First-principles data

Compound, Symmetry, Case, Theory, Remark, Result, expt.
NaPtPS4, I4/mcm, -, DFT (LDA), doubtful: it includes the strain energy of another functional's geometry, ΔH_f -0.62 eV/atom, -
Cu3AgBr4Cl4, C2/m, -, DFT (LDA), doubtful, volume per atom 21.0 A^3/atom, -
ordered Mg0.5Hg0.5Se0.25S0.75, Pm, -, PET-OMAD-S (machine-learned potential), -, volume per atom 24.7 A^3/atom, -
ScZnGa5, P4/mmm, -, DFT (LDA), -, volume per atom 16.8 A^3/atom, -
ZnIn2GeO6, R-3, on the lattice of ZnIn2SiO6, SCAN+rVV10, -, calculated minimum direct band gap 2.054 eV, -
Sn2Si3C4Ge, R3m, at 1.5 GPa, DFT (LDA), -, density of states N(E) averaged over approximately E_F ± 0.2 eV 0.117 states/eV per atom, -
SrThF6, R-3, -, r²SCAN0, -, calculated minimum direct band gap 9.977 eV, -
FeCd2Ag, P4/mmm, +1% biaxial strain in the (001) plane, HSE12s, doubtful, volume per atom 19.0 A^3/atom, -
Sc3C, R-3m, -, DFT-r2SCAN, -, ΔH_f -0.39 eV/atom, -
wurtzite magnesium telluride, -, +0.75% biaxial strain in the (0001) plane, DFT-PBEsol, -, strain energy per atom 0.666 meV/atom; direction-averaged in-plane stress σ_ip (positive for tension) 0.436 GPa, -
theta-aluminium oxide, -, -0.5% uniaxial strain along [010], DFT-HSE06, -, calculated electronic band gap 6.60 eV, "unstrained Al2O3 (θ, C2/m): band gap = 7.4 eV"
Zr2Ir3Cd2, R-3m, -1.2% uniaxial strain along [1-100], DFT-r2SCAN, -, volume per atom 18.8 A^3/atom, -
InGa2SbAs2, Cm, -, DFT-r2SCAN, -, calculated electronic band gap 0.27 eV, -
FrAlS2, C2/c, -, DFT-HSE06, -, calculated electronic band gap 4.17 eV, -
hafnium(IV) selenide, Pnma, -, DFT-PBEsol, without LO-TO splitting, highest Γ-point phonon frequency 231 cm-1, -
Mo2ZrCN2, P3m1, on the lattice of Hf2ZrCN2, TPSS, -, density of states N(E) averaged over approximately E_F ± 0.2 eV 0.663 states/eV per atom, -
Mg3Cu2In, P4/mmm, -, r²SCAN+SOC, -, volume per atom 17.7 A^3/atom, -
ordered Zn0.5Hg0.5S0.25Se0.75, P3m1, -, r²SCAN+D3(BJ), -, CBM effective mass 0.05 m_e, -
ordered NiGa0.5Al0.5, P4/mmm, -, RPA@r²SCAN, -, ΔH_f -0.50 eV/atom, -
Ti3Cu, P4/mmm, -, DFT-r2SCAN, -, density of states N(E) averaged over approximately E_F ± 0.2 eV 0.855 states/eV per atom; VRH shear modulus G 53.65 GPa; Hill-averaged Young's modulus 140.9 GPa; elastic stiffness c11 199.0 GPa; elastic stiffness c12 67.85 GPa; elastic stiffness c13 107.2 GPa, -
ordered W0.75Mo0.25S0.5Se1.5, P3m1, "+1.5% biaxial strain in the (0001) plane, other dimensions held", rVV10, without LO-TO splitting, highest Γ-point phonon frequency 390 cm-1, -
aluminium monoxycarbide, P-4m2, -1% biaxial strain in the (001) plane, PET-OMAD-S (machine-learned potential), -, average lattice thermal conductivity at 300 K 51.92 W/m-K; basal-plane (⊥ c) lattice thermal conductivity at T = 300 K 56.66 W/m-K; c-axis phonon thermal conductivity κ_ph at T = 300 K 42.46 W/m-K; isotropic average of the lattice thermal conductivity tensor at 300 K in the absence of isotopic disorder 52.01 W/m-K, -
NaSrAs, F-43m, -, SCAN+rVV10, -, volume per atom 30.7 A^3/atom, NaSrAs (P-62m): volume = 27.04 Å³/atom (diffraction)
Ti3N, Cmmm, -, DFT-HSE06, -, calculated electronic band gap 0.00 eV, -
ordered GeTe0.5Se0.5, Pm, -, DFT-HSE06, doubtful: it includes the strain energy of another functional's geometry, excess enthalpy over a mechanical mixture of R3m GeTe and R3m GeSe 23.21 meV/atom, -
BaSrCa2Sb2O, I4mm, -, rSCAN, -, CBM effective mass 0.20 m_e, -
Li2AgPSe2S2, Fmm2, -, r²SCAN+D4, -, ⟨ε_∞⟩ 5.433; directionally averaged long-wavelength refractive index 2.331, -
Na2YInI6, R3, -, r²SCAN+rVV10+SOC, -, CBM effective mass 0.95 m_e, -
Sr2AuP, R-3m, -, PET-OMat-S (machine-learned potential), -, VRH shear modulus G 19.43 GPa; Hill-averaged Young's modulus 47.88 GPa; elastic stiffness c11 58.81 GPa; elastic stiffness c12 18.63 GPa; elastic stiffness c13 19.11 GPa; elastic stiffness c33 40.60 GPa, -
Cs2CoS2F, P-3m1, +1.5% uniaxial strain along [0001], DFT-r2SCAN, -, mean transverse normal strain -0.311 %, -
CsAlTe2, Ama2, -, DFT-PBEsol, -, ΔH_f -0.78 eV/atom, -
hexagonal iron monogermanide, P6/mmm, -1.2% uniaxial strain along [1-100], r²SCAN+rVV10, -, calculated electronic band gap 0.00 eV, "unstrained FeGe (hexagonal kagome (CoSn type), P6/mmm): band gap = 0 eV (metallic, no gap)"